Task: estimate the GLLB-SC result for WMoS2Se2 (P3m1).
Answer: computed band gap 1.15 eV
Measurements on WMoS2Se2 (alloy, P63/mmc) find an optical gap of 1.74 eV (nanostructure, UV-Vis absorbance).

Q: What does r2SCAN+rVV10 give for ZnSiN2 (R3m)?
A: The computed band gap is 1.05 eV.

Task: estimate the GW (G0W0 from PBE) result for zinc-blende aluminum monophosphide (F-43m, No. 216) ((110) biaxial strain, ε = -2%).
Answer: computed band gap 2.06 eV
In experiments on unstrained AlP (F-43m), the band gap is 2.45 eV (300 K, indirect absorption edge).

Task: estimate the HSE06 result for Cu2InAlO4 (P-3m1, No. 164) (uniaxial [0001] strain of -1%).
Answer: computed band gap 2.03 eV

Task: estimate the r²SCAN result for CdZrNi2In (Cmmm, No. 65).
Answer: computed band gap 0.00 eV

Task: estimate the SCAN result for SnSi3 (Fmm2) (+3% uniaxial strain along [001]) (remark: doubtful: so small a gap may close between the k-points).
Answer: computed band gap 0.08 eV

Q: What does PBE give for OsPt2 (Immm, No. 71)?
A: The computed band gap is 0.00 eV.

Task: estimate the PBEsol result for C3Si2 (R3m, No. 160) ((11-20) biaxial strain, ε = -1%) (remark: doubtful: the gap is so narrow that the bands may be crossed or inverted).
Answer: computed band gap 0.14 eV

Task: estimate the r²SCAN result for B3AlN2Sb2 (P3m1, No. 156).
Answer: computed band gap 0.00 eV

Q: What does LAK give for In2GaAlN4 (P3m1, No. 156)?
A: The computed band gap is 1.07 eV.

Task: estimate the r2SCAN+D3(BJ) result for VSnS2Se2 (P3m1) (+0.8% biaxial strain in the (0001) plane).
Answer: computed band gap 0.00 eV

Task: estimate the WC result for Si4GeSn3 (P2, No. 3).
Answer: computed band gap 0.00 eV

Q: What does HSEsol give for Sc3AlN4 (Cmmm, No. 65) (+1.6% biaxial strain in (001), no Poisson relaxation)?
A: The computed band gap is 1.31 eV.

Task: estimate the HSEsol result for osmium(VI) oxide (OsO3) (Pm-3m, No. 221).
Answer: computed band gap 0.00 eV

Task: estimate the LDA result for a two-dimensional crystal of BiSbSe3 (ε_biax = +4.8% in plane).
Answer: computed band gap 0.24 eV

Task: estimate the PBEsol result for Nb2MoSi6 (C222) (-1.5% biaxial strain in the (001) plane).
Answer: computed band gap 0.00 eV

Q: What does PBEsol give for Ga2ScInO6 (R3, No. 146) (-3% biaxial strain in (0001), no Poisson relaxation)?
A: The computed band gap is 3.30 eV.

Q: What does HSE06@PBE give for LiSbO2 (C2/c)?
A: The computed band gap is 2.87 eV.

Q: What does PW91 give for ZrSnSi2O8 (Immm, No. 71) ((001) biaxial strain, ε = -4.5%)?
A: The computed band gap is 3.45 eV.

Task: estimate the PBE result for Sr2ZrTiO6 (P4/mmm, No. 123).
Answer: computed band gap 1.83 eV

Task: estimate the HSE06@PBE result for phenacite-type trigermanium tetranitride (uniaxial [0001] strain of +2.4%).
Answer: computed band gap 3.09 eV

Task: estimate the PW91 result for Pd2GeBi (Cm, No. 8) (uniaxial [100] strain of +0.5%).
Answer: computed band gap 0.00 eV

Task: estimate the LDA+SOC result for a two-dimensional crystal of TiSSe.
Answer: computed band gap 0.00 eV

Q: What does HSE06@PBE give for sodium hexafluoroindate (Na3InF6) (Fm-3m, No. 225) (pressurized to 20 GPa)?
A: The computed band gap is 7.48 eV.

Task: estimate the HSE06 result for a sheet of BiSb3Se6 (remark: doubtful: the cells may differ in a second way, such as a distortion that only some of them made, so their differences needn't come from the stated change).
Answer: computed band gap 1.79 eV

Q: What does PBE0 give for cesium hexafluorotitanate(IV) (Cs2TiF6) (P-3m1, No. 164) ((0001) biaxial strain, ε = +1.5%)?
A: The computed band gap is 7.95 eV.

Q: What does HSE06@PBE give for CdI2-type magnesium diiodide (P-3m1, No. 164)?
A: The computed band gap is 4.45 eV.

Task: estimate the GW (G0W0 from PBE) result for Ge2As2Te5 (P-3m1, No. 164) (pressurized to 0.5 GPa) (remark: doubtful: the step to a band edge, which was taken from another method's bands, may not hold here).
Answer: computed band gap 0.31 eV

Q: What does HSE06 give for GaInAsBi (P3m1, No. 156)?
A: The computed band gap is 0.00 eV.

Q: What does HSE06 give for Al4Se3S (P3m1)?
A: The computed band gap is 1.78 eV.

Task: estimate the AM05 result for CoAl2 (I4/mmm, No. 139).
Answer: computed band gap 0.00 eV

Task: estimate the LDA result for MgTi4O8 (R-3m, No. 166).
Answer: computed band gap 0.00 eV